Task: estimate the PBE result for a neutral Ga-site vacancy (VGa) in Ga₃AlN₄ (P-43m) (32-atom cell, from the pure elements).
Answer: formation energy 6.91 eV

Task: estimate the PBEsol result for PtNiGe2 (P21/m).
Answer: density of states within about 0.2 eV of the Fermi level 0.367 states/eV per atom

Q: What does PBE+D3(BJ) give for a sheet of MoSSe (P-3m1) (1 layer) (remark: doubtful)?
A: The ionization potential is 5.97 eV.

Q: What does LDA give for an isolated sheet of SnGeTe₄?
A: The density of states within about 0.4 eV of the Fermi level is 0.651 states/eV per atom.

Q: What does PBEsol give for an isolated sheet of Ge₃H (with Cl for the outermost H)?
A: The electron affinity is 5.56 eV.

Q: What does PET-OMat-S (machine-learned potential) give for RbAgHfTe₃(010) surface (P2₁/m) (4.2 Å film)?
A: The surface energy is 0.15 J/m2.

Q: What does r²SCAN give for Al substituting for Ge (site 3 of 3) in a sheet of GeAs (16.7% Al) (remark: doubtful)?
A: The lattice constant b is 21.95 Å.

Task: estimate the LDA result for TiSSe (P3m1).
Answer: density of states within about 0.2 eV of the Fermi level 0.268 states/eV per atom and mean Fermi velocity 3.709 10⁵ m/s

Q: What does PBEsol give for theta-CuGa₂ (P4/mmm)?
A: The lattice constant a is 2.801 Å and the lattice constant c is 5.755 Å.
In experiments on CuGa2 (P4/mmm), a = 2.83, c = 5.84 Å (tetragonal, 3-atom cell).

Task: estimate the LDA result for an isolated sheet of ZrSeTe (P3m1) (2 layers).
Answer: cleavage energy 0.27 J/m2

Q: What does HSEsol give for the (001) surface of BeO (P42/mnm) (6.7 Å film)?
A: The theoretical band gap is 6.85 eV.
Experimentally, bulk BeO (wurtzite, P63mc) has a band gap of 10.6 eV.

Q: What does r²SCAN give for the (110) surface of cristobalite-like GeSe2 (I-42d) (6.1 Å film)?
A: The ionization potential is 5.91 eV.

Task: estimate the optB88-vdW result for a neutral Te-site vacancy (VTe) (site 1 of 5) in Ga₇Te₁₀ (R32) (34-atom cell).
Answer: theoretical widest gap near the Fermi level 0.508 eV and theoretical gap between filled and empty levels 0.508 eV

Task: estimate the PBE result for Ag at the Tl position (AgTl) in TlIn (R-3m) (1 in 16) (remark: doubtful).
Answer: substitution energy 0.07 eV

Task: estimate the HSE06 result for an isolated sheet of tetradymite (Bi₂Te₂S) (2 layers).
Answer: theoretical smallest direct gap 1.116 eV
In experiments on bulk Bi2Te2S (R-3m), the band gap is 0.22 eV (polycrystal, from the Seebeck coefficient against temperature).

Task: estimate the PBEsol result for the (100) surface of Sr2Pt2Cd (Immm) (9.1 Å film).
Answer: density of states within about 0.2 eV of the Fermi level 0.451 states/eV per atom